Calculated properties

We ran r²SCAN on bcc Au and found that its volume is 18 Å³ per atom. When Au (Fm-3m) is measured, the volume is 16.88 Å³/atom (293 K, diffraction).
When Ga4PN3 (P-43m) is calculated with PBEsol, the volume is 13 Å³ per atom.
We ran PBE on LaYScAlO₆ (R3) (+2.4% (101̄0) biaxial strain) and found that its volume is 12 Å³ per atom.
We ran PBEsol on niobium tungsten oxide (Nb₃WO₈) (Immm) (5 GPa) and found that its lattice constant a is 5.619 Å, its lattice constant b is 6.930 Å, its lattice constant c is 6.951 Å, its density is 7.246 g/cm³, its mean distance to the nearest neighbour is 1.984 Å and its shortest distance from Nb to its first shell of neighbours is 1.981 Å.
When BiPd (Cmc21) (+1.6% biaxial strain in the (100) plane) is calculated with PBEsol, the density of states within about 0.4 eV of the Fermi level is 0.454 states/eV per atom, the energy relative to the unstrained cell is 2.454 meV/atom and the mean in-plane stress, positive in tension is 1.184 GPa.
We ran LDA on intermetallic AlSn (P3m1) (remark: doubtful) and found that its mean Fermi velocity is 10.29 10⁵ m/s.
When K2NaAlF6 (Fm-3m) is calculated with PBE, the electron effective mass is 0.54 electron masses.
We ran PET-MAD-S 1.6 (machine-learned potential) on vanadium tantalum carbide (VTaC₂) (P6̄) and found that its lowest optical phonon at the zone centre (negative if imaginary) is 134.0 cm⁻¹.